Simulation summary

PBEsol+D3(BJ) gives Mg₂Zn₄SSe₂Te₃ (space group Pm, monoclinic) (remark: doubtful: it includes the strain energy of another functional's geometry) an energy of formation of -0.62 eV/atom.
GGA-PBEsol gives NbRu2CN2 (space group Amm2) an energy of formation of -0.07 eV/atom.
HSE gives Sc2SiS (space group R-3m) an energy of formation of -1.41 eV/atom.
HSE predicts that Pb₇Sn₃ (space group C2/m, monoclinic) has an energy of formation of 0.06 eV/atom.
LDA predicts that TeO2 (space group Ima2) (remark: doubtful: it includes the strain energy of another functional's geometry) has an energy of formation of -1.31 eV/atom. Experimentally, TeO2 (P41212) has a formation enthalpy of -77.58 kcal/mol (291 K).
LDA gives Pb2Ge3C (space group Cm) (remark: doubtful: it includes the strain energy of another functional's geometry) an energy of formation of 0.59 eV/atom.
HSE gives NiAlP (space group F-43m) an energy of formation of -0.61 eV/atom.
PET-OMAD-S (machine-learned potential) predicts that CsKNaAu₃Bi₂ (space group R3m, rhombohedral) has an energy of formation of -0.31 eV/atom.
r²SCAN predicts that AgCu₂GaS₄ (space group I4̄2m, tetragonal) has an energy of formation of -0.44 eV/atom.
BLYP gives Zr₃Au₃Cu₂ (space group P6̄2m, hexagonal) (remark: doubtful: it includes the strain energy of another functional's geometry) an energy of formation of -0.35 eV/atom.
LDA gives PNO₂F₆ (space group C2/m, monoclinic) an energy of formation of -2.09 eV/atom.
GGA-PBEsol gives KLiPdF₆ (space group P312, trigonal) an energy of formation of -2.12 eV/atom.
SevenNet-l3i5+D3(BJ) (machine-learned potential) predicts that Sn3S2Se4 (space group P3m1) has an energy of formation of -0.42 eV/atom.
r²SCAN gives Lu4N2S2Se (space group C2/m) an energy of formation of -2.15 eV/atom.
r2SCAN+D3(BJ)-ATM gives LuSc₂AlO₆ (space group R3, rhombohedral) an energy of formation of -3.67 eV/atom.
GGA-PBEsol gives NbRhPtPd (space group I4̄m2, tetragonal) an energy of formation of -0.56 eV/atom.
GGA-PBEsol gives CuAlS2 (space group P3m1) an energy of formation of -0.75 eV/atom.
LDA gives Y₂PdAg (space group Amm2, orthorhombic) (remark: doubtful: it includes the strain energy of another functional's geometry) an energy of formation of -0.59 eV/atom.
GGA-PBEsol predicts that RhPdZnGa (space group F-43m) has an energy of formation of -0.61 eV/atom.
r2SCAN+D3(BJ) gives KGaGeS₄ (space group I4̄, tetragonal) an energy of formation of -0.94 eV/atom.
r2SCAN+D3(BJ)-ATM predicts that CaMg₃Bi₂N₆ (space group P1, triclinic) has an energy of formation of -0.27 eV/atom.
optB88-vdW gives CaLaRhNi (space group Amm2, orthorhombic) (remark: doubtful: it includes the strain energy of another functional's geometry) an energy of formation of -0.51 eV/atom.
r²SCAN gives ordered MgPbSe₁.₅Te₀.₅ (space group Cm, monoclinic) an energy of formation of -0.92 eV/atom.
vdW-DF-cx predicts that In₃IrAu₂ (space group P4/mmm, tetragonal) has an energy of formation of -0.03 eV/atom.
r2SCAN+D3(BJ)-ATM gives SrPdBi2O6 (space group R3) an energy of formation of -1.39 eV/atom.
r2SCAN+SOC predicts that Y₃Zr₃Sb₂As₄ (space group P1̄, triclinic) (remark: doubtful: it includes the strain energy of another functional's geometry) has an energy of formation of -1.37 eV/atom.
rev-vdW-DF2 gives ZrSn3Te5Se3 (space group P1) (remark: doubtful: it includes the strain energy of another functional's geometry) an energy of formation of -0.37 eV/atom.
r²SCAN gives SrZnGaN (space group P4/nmm) an energy of formation of -0.53 eV/atom.
r²SCAN gives Heusler HfPd₂In an energy of formation of -0.74 eV/atom.
r2SCAN+rVV10 gives AgHg₂AlTe₄ (space group I4̄2m, tetragonal) an energy of formation of -0.28 eV/atom.
GGA-PBEsol gives Bi2O2Se (space group I4/mmm) an energy of formation of -1.05 eV/atom. Measurements on it find a formation enthalpy of -438 kJ/mol (give or take 0.035, at 298 K, from decomposition pressures).
GGA-PBEsol predicts that Zn₆Te₅Se (space group Cm, monoclinic) has an energy of formation of -0.43 eV/atom.